DFT results

When GeSi2O6 [C2] is calculated with DFT-r2SCAN (remark: doubtful), the directional harmonic mean hole mass ⟨1/m_h*⟩⁻¹ is 3.460 m_0.
When Li₂HCl [P4/mbm] is calculated with DFT-r2SCAN, the directional harmonic mean hole mass ⟨1/m_h*⟩⁻¹ is 0.740 m_0.
We ran PBE0@PBE on spinel CdAl₂S₄ and found that its calculated electronic band gap is 4.18 eV. Experimentally, CdAl2S4 (I-4) has a band gap of 3.94 eV (single crystal, 85 K, transmittance and reflectance).
When CdMnO₂ [C2/m] is calculated with PBE+U (remark: doubtful), the V/N is 12.4 A^3/atom.
We ran DFT-PBE on marcasite FeS2 [Pnnm] (+1.6% uniaxial strain along [001], other dimensions held) and found that its energy relative to the unstrained structure is 3.259 meV per atom and its applied uniaxial stress (σ > 0 for tension) is 4.731 GPa.
When InVSe₄ [P2/m] (+4.5% shear, axes [001] and [010]) is calculated with PBE+D3(BJ), the net magnetization is 0.07 μB/atom.
When WSnMo₂Te₈ [P3m1] is calculated with DFT-r2SCAN, the DOS near E_F (about ±0.4 eV) is 0.216 states/eV per atom.
When SiSn [P3m1] is calculated with PW91, the bulk modulus K is 56 GPa.